Within DFT (LDA), a neutral vacancy on the Ru sublattice (V_Ru) in Y2Ru3Cu (No. 166) (24-atom cell, from the pure elements) (remark: doubtful: it includes the strain energy of another functional's geometry) is found to have a formation energy of 1.94 eV.
Within HSE06+D3, a sheet of BSe (P-3m1) (1 layer) is found to have a mean nearest-neighbour distance of 1.882 Å, an out-of-plane distance between the outermost atoms of 3.511 Å and a cell parameter a of 3.235 Å.
ScHfZr6 (No. 38) was studied in hybrid DFT (HSE06), where its electronic density of states near the Fermi level (within about 0.4 eV) equals 0.589 states/eV per atom.
Within hybrid DFT (HSE06), a (001) slab of Sc2ZnN (No. 63) (4.4 Å film) is found to have an electronic density of states near the Fermi level (within about 0.2 eV) of 0.654 states/eV per atom.
Li substituting for Pb (Li_Pb) (site 3 of 4) in Pb8S6SeTe (No. 10) (1 in 16) was studied in N12 (remark: doubtful: it includes the strain energy of another functional's geometry), where its substitutional energy equals -0.30 eV.
rubidium calcium trifluoride (No. 127) was studied in DFT (LDA), where its bulk modulus K equals 64 GPa. Experiment gives RbCaF3 (Pm-3m) a bulk modulus of 50 GPa (295 K, high-pressure neutron powder diffraction).
Within AM05, Zn substituting for Nb (Zn_Nb) in wolframite-type indium orthoniobate (1 in 4) (remark: doubtful: it includes the strain energy of another functional's geometry) is found to have a substitutional energy of 10.33 eV.
A (001) slab of rubidium pentafluoroantimonate(III) (No. 63) (16.9 Å film) was studied in DFT (r2SCAN), where its mean nearest-neighbour distance equals 2.241 Å, its slab thickness between the outermost nuclei equals 15.97 Å and its closest atom–atom distance equals 1.963 Å.
Within r2SCAN+SOC, RhPt3Zn4 (No. 123) is found to have an electronic density of states near the Fermi level (within about 0.4 eV) of 0.234 states/eV per atom.
A (100) slab of B5P2AsSb2 (No. 5) (7.7 Å film) was studied in SG4, where its specific surface energy equals 1.80 J m-2.
molybdenum mononitride (No. 63) was studied in PET-OMat-S (machine-learned potential), where its volume per atom equals 10.1 Å3/atom. Experimentally, MoN (P63mc) has a volume of 10.01 Å³/atom (diffraction).
A neutral Pd vacancy (site 1 of 3) in Fe3Pd5 (Cmmm) (32-atom cell, Fe-rich) was studied in DFT-PBEsol, where its formation energy equals 1.74 eV.